First-principles data

| formula | symmetry | functional | result | measured |
|---|---|---|---|---|
| Hg5 Mn2 | P4/mbm, no. 127 | r2SCAN | Mn 3d electron count per atom (filled states) 5.6; occupied Mn 3d band center relative to the Fermi level -3.77 eV; Hg 5d electron count per atom (filled states) 9.9; occupied Hg 5d band center relative to the Fermi level -7.83 eV | - |
| C12H28Cl2CuN4O10 | P-1, no. 2 | r2SCAN+rVV10 | N 2p electron count per atom (filled states) 4.1; N 2p-band center vs. VBM (occupied states) -6.14 eV; H 1s electron count per atom (filled states) 0.6; H 1s-band center vs. VBM (occupied states) -5.90 eV; Cu 3d electron count per atom (filled states) 9.4; Cu 3d-band center vs. VBM (occupied states) -2.59 eV | - |
| MgZn2-type YRe2 | - | r2SCAN | maximum ρλ over the transport axes 15.1 ×10⁻¹⁶ Ω m² | - |
| Au3 Mg4 Zn1 | P4/mmm, no. 123 | r2SCAN | ω_p 8.08 eV; RMS Fermi velocity 12.6 ×10⁵ m/s; ρ_0 × λ 9.87 ×10⁻¹⁶ Ω m²; ħω_p,min 7.85 eV; largest principal value of ω_p 8.20 eV; ρ_0λ along the best axis 9.59 ×10⁻¹⁶ Ω m² | - |
| Co1 F6 Sn1 | R-3, no. 148 | r2SCAN+U | effective hole mass parallel to the ab plane 36 mₑ | - |
| Mg8 Sr3 Zn3 | Immm, no. 71 | r2SCAN | width of the photon-energy range with hyperbolic dispersion 0.00 eV; average interband dielectric loss factor ε″ over the 800–2500 nm band 47 | - |
| Mo1 W7 | R-3m, no. 166 | r2SCAN | ω_p 6.99 eV; RMS Fermi velocity 8.80 ×10⁵ m/s; ρ_0 × λ 9.81 ×10⁻¹⁶ Ω m²; ħω_p,min 6.99 eV; largest principal value of ω_p 6.99 eV; ρ_0λ along the best axis 9.80 ×10⁻¹⁶ Ω m² | - |
| Bi1 Cr1 O6 Os1 | P-31c, no. 163 | r2SCAN+U | formation energy -1.58 eV atom⁻¹ | - |
| BaMgInGe2 | I-4m2 | r2SCAN | ω_p 4.06 eV; RMS Fermi velocity 6.98 ×10⁵ m/s; ρ_0 × λ 22.5 ×10⁻¹⁶ Ω m²; ħω_p,min 2.81 eV; largest principal value of ω_p 5.80 eV; ρ_0λ along the best axis 11.6 ×10⁻¹⁶ Ω m² | - |
| Al4 La1 Mg8 | I4/mmm, no. 139 | r2SCAN | L* (CIELAB colour) 90; a* value 0.00; b* 1; chroma C* 1 | - |
| Ga11 Mg17 Pd1 | Cm, no. 8 | r2SCAN | mean atoms-in-molecules (AIM) basin volume for Mg 8.1 Å^3; mean atoms-in-molecules (AIM) basin volume for Pd 40.8 Å^3; mean atoms-in-molecules (AIM) basin volume for Ga 33.7 Å^3 | - |
| Na4 Pu3 Se8 U1 | R-3m, no. 166 | r2SCAN+rVV10 | onset of opposite-spin states below the top of the valence band 1.90 eV; CBM offset between the two spin channels 0.96 eV | - |
| Cs2NaV3F12 | R-3 | r2SCAN+U | energy above the hull (EAH) 6 meV per atom; theoretical density 3.77 g/cc | - |
| Nb1 Pt6 Sc1 | P4/mmm, no. 123 | r2SCAN | Sc 3d electron count per atom (filled states) 1.8; occupied Sc 3d band center relative to the Fermi level -3.72 eV; Nb 4d electron count per atom (filled states) 4.0; occupied Nb 4d band center relative to the Fermi level -4.33 eV; Pt 5d electron count per atom (filled states) 8.9; occupied Pt 5d band center relative to the Fermi level -4.07 eV | - |
| YSn3 | Cmcm | r2SCAN | formation energy -0.48 eV atom⁻¹ | YSn3 (Pm-3m): formation enthalpy -209.2 kJ/mol (calorimetry) |
| In1 Pd8 Y3 | R3m, no. 160 | r2SCAN | L* (CIELAB colour) 80; a* value 0.00; b* 2; chroma C* 2 | - |